Computed values

HfSn(PO4)2 (space group C2/m) by r2SCAN → electron m* (∥ b) 1.2 m_e, electron effective mass at 11° from the normal to the bc plane 6.3 m_e, electron effective mass m_e* at 11° from c 9.4 m_e
monoclinic C11H14N2O5 (space group P2_1, #4) by r2SCAN+rVV10 → occupation n_2p per N atom 3.6, occupied N 2p band center relative to the valence band maximum -5.87 eV
tetragonal NbRuIr2 (space group P4/mmm, #123) by r2SCAN → volume per atom 15 Å³ per atom
triclinic Zn3Sn (space group P-1, #2) by r2SCAN → plasma energy ħω_p 5.32 eV, rms electron group velocity at E_F 9.21 ×10⁵ m/s, ρλ 17.4 ×10⁻¹⁶ Ω m², smallest principal plasma frequency 3.75 eV, maximum Drude plasma frequency 6.52 eV, product of bulk resistivity and mean free path (ρ_0λ) along the optimal axis 12.5 ×10⁻¹⁶ Ω m²
monoclinic GdCI (space group C2/m, #12) by r2SCAN+rVV10 → net magnetization 0.0 μB per atom
hexagonal HfRh3Ge2 (space group P6_3/mmc, #194) by r2SCAN → reflectance at 450 nm 44 %, reflectance at 550 nm 44 %, reflectance at 633 nm 47 %, reflectance at 650 nm 48 %
trigonal TlMnNpBr6 (space group P-31c, #163) by r2SCAN+U+rVV10 shifted to the HSE06 gap → RI (long-wavelength limit) 1.86, high-frequency dielectric constant 3.46, 589 nm refractive index 1.90, Δn (long-wavelength limit) 0.036, Δn(589 nm) 0.042, Abbe number (ν_d) 30
monoclinic CsTlCoCl6 (space group C2, #5) by r2SCAN+U+rVV10 → volume per atom 32 Å³ per atom
monoclinic ZnRuO4 (space group P2/c, #13) by r2SCAN → maximum spin moment within an atomic sphere 0.80 μB
cubic Ba2CaIrO6 (space group Fm-3m, #225) by r2SCAN → volume per atom 15 Å³ per atom [measured: volume = 14.63 Å³/atom (298 K, diffraction)]
cubic TiMn4Sn (space group F-43m, #216) by r2SCAN → reflectance at 450 nm 57 %, reflectance at 550 nm 59 %, reflectance at 633 nm 65 %, reflectance at 650 nm 65 %
triclinic C14H9F3N4O (space group P-1, #2) by r2SCAN+rVV10 → electron band mass 6.60 m_e